First-principles data

hybrid DFT (HSE06) predicts that SrBeP4O12 (space group C2) has a mean atomic volume of 16.4 A^3/atom.

DFT (r2SCAN) gives Rh4PbAs3 (space group Imm2) an incompressibility of 154 GPa.

r2SCAN+U predicts that Cs3CeF6 (space group Fm-3m) has a calculated electronic band gap of 1.59 eV.

hybrid DFT (HSE06) gives Ge3N4 (space group P63/mmc) a calculated minimum direct energy gap of 2.19 eV.

DFT (r2SCAN) gives the copper fluoride CuF$_{3}$ (space group No. 167) a ΔE$_{f}$ of -1.66 eV per atom.

hybrid DFT (HSE06) gives the magnesium manganese telluride MgMn$_{5}$Te$_{8}$ (space group No. 164) a mean atomic volume of 27.9 A^3/atom.

DFT (r2SCAN) gives the cobalt zirconium niobium sulfide CoZrNb$_{2}$S$_{6}$ (space group No. 182) a net spin moment of 0.14 μB/atom.

r2SCAN+rVV10 predicts that Li4TiS4 (space group I-42m) has a D$_{calc}$ of 1.87 g/cc, an E$_{compound}$ − E$_{competing}$ phases of 58 meV per atom and a crystal binding energy relative to isolated atoms of 4.12 eV per atom.

hybrid DFT (HSE06) predicts that the potassium iron fluoride K$_{2}$FeF$_{4}$ (space group No. 139) has a calculated minimum direct energy gap of 3.58 eV.

r2SCAN+rVV10 predicts that NaOH (space group No. 14) has a mean atomic volume of 9.6 A^3/atom. Measurements on NaOH (P21/m) find a volume of 10.98 Å³/atom (diffraction).

r2SCAN+D4 predicts that PBr$_{4}$Cl$_{5}$ (space group No. 1) has a net spin moment of 0.00 μB/atom.

DFT (r2SCAN) gives the (211) facet of B2 ScPt (space group No. 221) a specific surface energy of 1.40 J/m².

DFT (r2SCAN) predicts that the calcium thorium manganese germanide Ca$_{2}$ThMn$_{4}$Ge$_{4}$ (space group No. 139) has a net spin moment of 0.00 μB/atom.

DFT (r2SCAN) gives Hf$_{5}$Zr$_{4}$B$_{2}$C$_{8}$ (space group No. 166) a mean atomic volume of 12.3 A^3/atom.

PBEsol+DMFT at 600 K, paramagnetic predicts that Ca4MnO5 (space group C2/m) (double counting: following, kelvin: 600) has a paramagnetic DFT+DMFT gap of 4.8 eV, a largest long-time local moment (z component, paramagnetic DMFT) of 4.9 μ_B and a maximum root-mean-square z component of the instantaneous local moment in DMFT of 4.88 μ_B.

r2SCAN+U gives La2NiScO6 (space group C2/m) a maximum local magnetic moment of 0.96 μ_B, a μ_0M_s of 0.00 T and an E(lowest non-FM order) − E(FM) of -1 meV per magnetic atom.